Formula  Space group  System  Theory  Result  lab value
In4Ga2AlAs7  C2  biaxial ε∥ = -0.8%, (001) plane  HSE06  unit-cell edge length a 13.15 Å; unit-cell parameter b 5.869 Å; c-axis length 9.400 Å; volumetric mass density 5.320 g/cm³; mean NN distance 2.506 Å; shortest bond length from In to its first coordination sphere 2.618 Å  -
C6H4N2O  P21/c  under 1 GPa  HSE06+D3  unit-cell edge length a 7.686 Å; unit-cell parameter b 5.881 Å; c-axis length 11.27 Å; volumetric mass density 1.566 g/cm³; mean NN distance 1.147 Å; shortest bond length from O to its first coordination sphere 1.284 Å  C6H4N2O (P21/c): a = 7.874, b = 6.058, c = 11.628 Å (single crystal, 295 K, single-crystal X-ray diffraction, on the paper's own axes)
Ge7Si2C  R3m  under 12 GPa  r2SCAN  unit-cell edge length a 3.679 Å; c-axis length 45.75 Å; volumetric mass density 5.355 g/cm³; mean NN distance 2.220 Å; shortest bond length from Ge to its first coordination sphere 1.966 Å; distance from germanium to the furthest atom in its first coordination sphere 2.341 Å  -
MgHg3S2Se2  R3m  biaxial ε∥ = +1%, (0001) plane  r2SCAN  unit-cell edge length a 4.295 Å; c-axis length 40.95 Å; volumetric mass density 6.457 g/cm³; mean NN distance 2.571 Å; shortest bond length from Hg to its first coordination sphere 2.582 Å; distance from mercury to the furthest atom in its first coordination sphere 2.693 Å  -
InGa3N2As2  Cm  under 3 GPa  r2SCAN  unit-cell edge length a 13.05 Å; unit-cell parameter b 3.724 Å; c-axis length 6.280 Å; volumetric mass density 6.064 g/cm³; mean NN distance 2.102 Å; avg. 1NN shell distance (Ga site) 2.073 Å  -
HfRh6Sn  P4/mmm  -  PBEsol  unit-cell edge length a 3.904 Å; c-axis length 7.791 Å; volumetric mass density 12.79 g/cm³; mean NN distance 2.754 Å  -
Mo2Al3  I4/mmm  -  r2SCAN  unit-cell edge length a 3.326 Å; c-axis length 13.79 Å; volumetric mass density 5.940 g/cm³; mean NN distance 2.635 Å; shortest bond length from Mo to its first coordination sphere 2.546 Å; distance from molybdenum to the furthest atom in its first coordination sphere 2.919 Å  -
C6H4ClNO  P21  biaxial ε∥ = -1%, (100) plane  r2SCAN+D3(BJ)  unit-cell edge length a 7.290 Å; unit-cell parameter b 3.699 Å; c-axis length 11.29 Å; volumetric mass density 1.589 g/cm³; mean NN distance 1.200 Å; shortest bond length from N to its first coordination sphere 1.220 Å  -
Bi2RuTiO6  R-3m  under 1.5 GPa  r2SCAN  unit-cell edge length a 5.458 Å; c-axis length 14.73 Å; volumetric mass density 8.688 g/cm³; mean NN distance 2.045 Å; shortest bond length from Ru to its first coordination sphere 2.059 Å; distance from ruthenium to the furthest atom in its first coordination sphere 2.059 Å  -
wolframite-type manganese(II) molybdate  -  -  r2SCAN  unit-cell edge length a 4.757 Å; unit-cell parameter b 5.731 Å; c-axis length 4.955 Å; volumetric mass density 5.283 g/cm³; mean NN distance 1.874 Å; conventional unit cell angle β 90.58 °  MnMoO4 (monoclinic, C2/m): density 4.05 g/cm³ (298 K)
Ba9Ge4O  I4/m  +1% axial strain in the [001] direction  HSE06  unit-cell edge length a 13.47 Å; c-axis length 5.638 Å; volumetric mass density 5.010 g/cm³; mean NN distance 3.065 Å; shortest bond length from O to its first coordination sphere 2.711 Å; distance from oxygen to the furthest atom in its first coordination sphere 2.819 Å  -
Ga2TeSe  P-6m2  P-6m2 atomic arrangement with 33% mixed pairs  HSE06+D3  unit-cell edge length a 3.925 Å; c-axis length 16.75 Å; volumetric mass density 5.141 g/cm³; mean NN distance 2.507 Å  -
SmTeF  P4/nmm  -  PBEsol  unit-cell edge length a 4.097 Å; c-axis length 7.603 Å; volumetric mass density 7.726 g/cm³; mean NN distance 2.737 Å  -
NbMo3Se7Te  P3m1  -  r2SCAN+D3(BJ)  unit-cell edge length a 3.372 Å; c-axis length 26.08 Å; volumetric mass density 6.864 g/cm³; mean NN distance 2.561 Å  -
Ca3Ga4Si2  C2/m  -  PBEsol  unit-cell edge length a 11.26 Å; c-axis length 8.411 Å; volumetric mass density 3.884 g/cm³; mean NN distance 2.652 Å; conventional unit cell angle β 99.45 °  -
Sn3Ge3Cl16  P1  +1.5% axial strain in the [100] direction  r2SCAN+rVV10  unit-cell edge length a 6.424 Å; unit-cell parameter b 6.946 Å; c-axis length 13.10 Å; volumetric mass density 3.286 g/cm³; mean NN distance 2.357 Å; shortest bond length from Ge to its first coordination sphere 2.189 Å  -